Calculated properties

Calculations on tetragonal KHF2 with revPBE yield a mean atomic volume of 15.7 A^3/atom. Experiment gives it a volume of 13.68 Å³/atom (diffraction).
Calculations on SrB6 [Pm-3m, no. 221] with optB86b-vdW yield a mean atomic volume of 10.5 A^3/atom.
Calculations on MgB4 [Pnma] with RPBE yield a mean atomic volume of 9.1 A^3/atom. Measurements on MgB4 (Pnma) find a volume of 9.04 Å³/atom (diffraction).
Calculations on Cd12Ge17B8O58 [P-4, no. 81] with rev-vdW-DF2 yield a mean atomic volume of 11.3 A^3/atom. In the lab, Cd12Ge17B8O58 (P-4) shows a volume of 11.02 Å³/atom (293 K, diffraction).